Calculated properties

According to HSE03+SOC, CaLuNi2As2 in P-3m1 has a calculated energy band gap of 0.0 eV. In the lab, unstrained TiSe2 (P-3m1) shows a band gap of 0.07 eV. According to DFT-r2SCAN, titanium diselenide (TiSe2) in Pbcn ((001)-plane biaxial strain: -2.4%) has a calculated energy band gap of 0.0 eV. According to vdW-DF-cx, silicon ditelluride (SiTe2) in Ibam ((001)-plane biaxial strain: +1.5%) has a lowest zone-center optical phonon frequency (negative if imaginary) of 51.19 cm-1. At the MACE-MPA-0 (machine-learned potential) level, TiAu2 in I4/mmm shows an E_f of -0.4 eV per atom. According to DFT-PBEsol, Mg3Hf4Zr2 in P-1 has a V/N of 22 Å3/atom. According to mBEEF, BeCd2Te3 in P3m1 (under biaxial strain of +2.4% in the (0001) plane, other dimensions fixed) has an energy difference ΔE with respect to the unstrained lattice of 8.579 meV per atom and an average in-plane normal stress (+ tensile, − compressive) of 1.995 GPa. According to PET-MAD-S 1.6 (machine-learned potential), CsRb2InBr4 in P2/m has an E_f of -1.8 eV per atom. At the DFT-HSE06 level, Ca4GeS5 in I4 (remark: doubtful) shows an electron effective mass of 0.41 m₀. According to optB88-vdW, Rh3Pd2PtO6 in C2/m (remark: doubtful: it includes the strain energy of another functional's geometry) has an E_f of -0.8 eV per atom. In experiments on Te2As2Se (amorphous), the optical gap is 0.83 eV (298 K, photon energy where absorption coefficient is about 8 cm-1, optical transmission). According to HSE06+D3(BJ), Te2As2Se in C2/m has a calculated energy band gap of 0.8 eV. At the DFT-r2SCAN level, CdZn3S4 in Amm2 shows a maximum distance from Cd to its first-shell neighbors of 2.497 Å. When Te (rhombic) is measured, the density is 6.24 g/cm³ (293 K). At the DFT-r2SCAN level, tellurium (Te) in R-3 shows a volumetric mass density of 5.747 g/cm³, a mean NN distance of 2.841 Å, a cell parameter a of 12.29 Å, a length of lattice vector c of 5.074 Å and a min. NN distance for Te of 2.841 Å. At the DFT-PBEsol level, LuLi5F8 in I-4m2 (remark: without LO-TO splitting) shows a highest optical phonon frequency at Γ of 548 cm-1. At the DFT-HSE06 level, La2PdAgGe2 in P-6m2 (remark: doubtful: it includes the strain energy of another functional's geometry) shows an E_f of -0.9 eV per atom. According to DFT-r2SCAN, Ag2HgO4 in I41/a has an E_f of -0.2 eV per atom. According to DFT-HSE06, Mg2Sc2Cu in I4/mmm (-1.5% strain along [100], no Poisson relaxation) has an electronic density of states near the Fermi level (within about 0.2 eV) of 0.412 states/eV per atom. At the DFT-PBEsol level, B5AlAs2Sb4 in P3m1 shows a V/N of 18 Å3/atom. According to DFT-HSE06, Al6NP4As in P3m1 has an electron effective mass of 0.27 m₀. According to DFT-HSE06, Rb2CuF5 in P4/mmm (remark: not the ground state) has an elastic constant C44 of 12.78 GPa, a largest local spin magnetic moment μ_spin of 1.311 μB, a Poisson's ratio (Hill) of 0.259, a polycrystalline P-wave velocity of 3.534 km/s, a transverse acoustic velocity v_T in polycrystalline form of 2.017 km/s and a θ_D^el of 250.2 K. According to DFT-r2SCAN, Zr3RhCu2Al3 in P-62m has a volumetric mass density of 6.425 g/cm³, a mean NN distance of 2.603 Å, a cell parameter a of 6.557 Å, a length of lattice vector c of 4.058 Å and a Rh-site bond length averaged over the 9 nearest neighbours of 2.641 Å. At the DFT-HSE06 level, Ta4InGeN2 in P-6m2 (cell parameters taken from V4InGeN2) shows an electronic density of states near the Fermi level (within about 0.2 eV) of 0.311 states/eV per atom. At the DFT-PBEsol level, Cd3Pt4Cu in I4/mmm shows a V/N of 16 Å3/atom. At the MACE-MPA-0 (machine-learned potential) level, HfTi3N4 in Pmmm shows an E_f of -1.8 eV per atom. According to r²SCAN+D4, LaLuS2F2 in C2/m (remark: doubtful: it includes the strain energy of another functional's geometry) has an E_f of -3.3 eV per atom.